DFT results

We ran DFT-PBEsol on the (111) surface plane of fcc Ru (6.5 Å thick) and found that its mean NN distance is 2.600 angstrom, its slab thickness between the outermost nuclei is 4.192 angstrom and its shortest interatomic distance d_min is 2.600 angstrom.
When the (11-20) surface of CoFe (P-6m2) (4.9 Å film) is calculated with DFT-r2SCAN (remark: doubtful), the workfunction is 4.52 eV.
We ran DFT-PBEsol on the (112̄0) surface plane of ordered MnS₀.₅Se₀.₅ (#156) (4.0 Å thick) (remark: not the ground state) and found that its electron affinity is 4.49 eV.
We ran DFT-r2SCAN on the point defect V_In× in ordered In₀.₂₅Ga₀.₇₅S (#156) (32-atom cell, μ_i = μ_i(pure element)) (remark: doubtful: it includes the strain energy of another functional's geometry) and found that its formation enthalpy is 3.54 eV.
We ran DFT-PBE on the (112̄0) surface plane of intermetallic AlCu (#166) (4.2 Å thick) and found that its workfunction is 4.52 eV.
When the (010) surface plane of ordered Mg₀.₅Zn₀.₅O (#12) (4.5 Å thick) is calculated with PW91, the ionization potential (IP) is 4.05 eV.
We ran PET-OMat-S (machine-learned potential) on intermetallic LuAu₂In (#225) and found that its volume per atom is 20.5 Å³ per atom. Experiment gives it a volume of 19.84 Å³/atom (diffraction).
When scandium gold tin germanide (Sc₄Au₄Sn₃Ge) (#215) is calculated with DFT-PBEsol, the E_form is -0.80 eV/atom.
We ran DFT-PBEsol on a neutral Mg-on-Pt antisite (next to 2 Li, 2 Mg and 8 Pt) in LiMgPt4 (P-6) (36-atom cell, from the pure elements) and found that its formation enthalpy is -0.55 eV.
We ran MACE-MPA-0 (machine-learned potential) on the (0001) surface plane of Pr (#194) (8.3 Å thick) and found that its surface energy is 0.68 J m-2.
When the point defect Re_Mo in ordered Mo₀.₅W₀.₅S₂ (#187) (-1% (0001) epitaxial strain, dopant fraction 1/4) is calculated with PBE+D3(BJ), the cell length a is 3.119 angstrom, the unit-cell parameter c is 12.10 angstrom, the average bond length at the dopant site (6 nearest neighbors) is 2.389 angstrom and the relative variation of the volume per atom is -0.410 %.
When the point defect S_N (next to 3 Hf, 1 Ti and 2 Zr) in hafnium zirconium titanium nitride (Hf₂ZrTiN₄) (#2) (substitution level 1/16) is calculated with DFT-PBEsol, the substitution energy is 2.64 eV.